Computed values

crystal  space group  system  method  remark  result  measured
FeMn₂Ge  F4̄3m  -  PBEsol+SOC  doubtful  calculated band gap 0.00 eV  -
α-silver gallate  R3̄m  uniaxial strain ∥ [11̄00]: +3%  DFT (PBEsol)  -  energy relative to the unstrained structure 6.009 meV atom⁻¹; uniaxial stress (tension positive) 5.673 GPa  -
CsPN2  Fd-3m  -  DFT (PBEsol)  -  Voigt–Reuss–Hill shear modulus 127.7 GPa; VRH Young's modulus 307.8 GPa; elastic tensor component C11 281.3 GPa; elastic tensor component C12 120.3 GPa; elastic tensor component C44 173.9 GPa  -
NaLa2TaO6  P21/c  +2.25% shear strain between [010] and [100]  DD-RSH-CAM  -  calculated minimum direct band gap 7.281 eV  -
PbSnSeTe  P4/nmm  -  r²SCAN+rVV10  -  density ρ 7.288 g/cm3; mean distance to the closest neighbouring atom 3.026 Å; lattice parameter a 4.406 Å; unit-cell edge length c 12.50 Å; avg. distance from Pb to its 3 NNs 3.117 Å  -
GaPtTa  F4̄3m  -  PET-OMAD-S (machine-learned potential)  -  lowest optical phonon frequency at Γ (imaginary shown as negative) 175.4 cm⁻¹; direction-averaged lattice contribution to the thermal conductivity at 300 K 23.09 W/(m K); orientation-averaged phonon thermal conductivity at 300 K for isotopically pure material 23.29 W/(m K)  -
SnGeSi₄  Imm2  -  HSE06 hybrid DFT  doubtful: it includes the strain energy of another functional's geometry  heat of formation 0.10 eV atom⁻¹  -
Ir₇Fe  Fm3̄m  external pressure of 5 GPa  AM05  not the ground state  magnetic moment 0.40 μ_B/atom  -
LaAlBr6  Fm-3m  -  PET-MAD-S 1.6 (machine-learned potential)  -  lowest optical phonon frequency at Γ (imaginary shown as negative) -32.92 cm⁻¹  -
B₅N₃PAs  Imm2  +1.5% equibiaxial strain in (100)  GFN1-xTB (tight binding)  -  average volume per atom 8.6 Å³ per atom  -
TiPtNi2  Cmcm  -  r2SCAN meta-GGA  -  density of states within about 0.2 eV of the Fermi energy 0.279 states/eV per atom  -
WPtBaO₆  P312  -  r2SCAN meta-GGA  -  static dielectric constant 14.3  -
Pt₂TaSe₅Te  Cm  -  rVV10  -  average volume per atom 23.5 Å³ per atom  -
Ta2Se3  P21/m  -  DFT (PBEsol)  -  average volume per atom 19.4 Å³ per atom  -
ordered Mg₀.₂₅Zn₀.₇₅Te  P4̄3m  -1.5% equibiaxial strain in (110)  evGW0@r²SCAN  -  calculated minimum direct band gap 2.688 eV  unstrained Mg0.25Zn0.75Te (alloy, F-43m): band gap 2.4 eV (UV-vis-NIR transmittance)
Ca₄PBiO  I4mm  -  DFT (PBEsol)  -  CBM effective mass 0.23 m_e  -
Ti4O  Pm-3m  -  DFT (PBEsol)  -  heat of formation -1.18 eV atom⁻¹  -
ZrFe4Au  F-43m  -0.5% biaxial strain in the (001) plane  EAM (force field)  -  energy relative to the unstrained structure 0.634 meV atom⁻¹; average of the two in-plane principal stresses (tension taken as positive) -1.516 GPa  -
CsNa2SbSe2S2  Fmm2  -  SOGGA11  doubtful: it includes the strain energy of another functional's geometry  enthalpy of mixing ΔH_mix from the I4̄2m end members CsNa₂SbSe₄ and CsNa₂SbS₄ 13.97 meV atom⁻¹  -
nickelous oxide  R3̄m  uniaxial strain ∥ [112̄0]: -0.75%  PBEsol+DMFT  -  largest persistent d-electron local moment in the paramagnet 1.877 Bohr magnetons; largest instantaneous d-shell magnetic moment 1.908 Bohr magnetons  -
VNb₂Zr₂N₅  P3m1  fixed Ta₂Nb₂VN₅ cell  HSE06 hybrid DFT  -  density of states within about 0.2 eV of the Fermi energy 0.262 states/eV per atom  -
Cu₄Zn₂Ca  I4/mmm  -  r²SCAN-L  doubtful: it includes the strain energy of another functional's geometry  heat of formation -0.13 eV atom⁻¹  -
LiNaTe  P4₂/mmc  -  DFT (PBEsol)  -  CBM effective mass 0.23 m_e  -
Ca3SnF2  Cmcm  -  PBE0  -  lowest optical phonon frequency at Γ (imaginary shown as negative) 49.99 cm⁻¹  -